{"compound": "RbPbI3", "space_group": "I4/mcm", "method": "DFT-LDA", "lowest Γ-point phonon frequency excluding acoustic modes (imaginary reported as negative) [cm-1]": -26.18}
{"compound": "Ge₆SSeTe₄", "space_group": "P3m1, trigonal", "system": "-3% equibiaxial strain in (0001)", "method": "r2SCAN+rVV10", "remark": "without LO-TO splitting", "top zone-centre optical mode [cm-1]": 249}
{"compound": "Al₂Ni₃Ta", "space_group": "P4/mmm, tetragonal", "system": "in the TaIr₃Al₂ lattice", "method": "r2SCAN meta-GGA", "phonon resistivity ρ_ph perpendicular to c at T = 300 K [micro-ohm cm]": 25.76, "phonon-limited resistivity along the c axis at 300 K [micro-ohm cm]": 31.66, "electron-phonon coupling parameter": 0.956, "electronic MFP λ_e (T = 300 K) [nm]": 4.027}
{"compound": "Al₃Se₂S₂", "space_group": "C2/m, monoclinic", "method": "HSE06 hybrid DFT", "transverse wave speed c_T in a polycrystalline solid [km/s]": 3.356, "Θ_D (elastic) [K]": 415.7}
{"compound": "HfCu₂P₂", "space_group": "P3̄m1, trigonal", "system": "under 4 GPa", "method": "HSE06 hybrid DFT", "calculated energy gap [eV]": 0.0}
{"compound": "ZnAu₂AlBa", "space_group": "I4̄m2, tetragonal", "method": "r2SCAN meta-GGA", "density of states within about 0.2 eV of the Fermi energy [states/eV per atom]": 0.486, "Drude plasma energy ħω_p averaged over directions [eV]": 4.985, "basal-plane Drude plasma energy ħω_p [eV]": 5.628, "c-axis unscreened plasma energy [eV]": 3.346, "orientation-averaged ρλ product [10⁻¹⁶ Ω m²]": 14.57, "basal-plane ρλ [10⁻¹⁶ Ω m²]": 11.28}
{"compound": "TiSe₂", "space_group": "P2₁/c, monoclinic", "method": "HSE06 hybrid DFT", "calculated minimum direct band gap [eV]": 0.791, "expt.": "TiSe2 (P-3c1): band gap 0.09 eV (film, 3 layers, 10 K, ARPES)"}
{"compound": "Sc₂AsSe", "space_group": "C2/m, monoclinic", "method": "DFT (PBEsol)", "volume [Å³ per atom]": 20}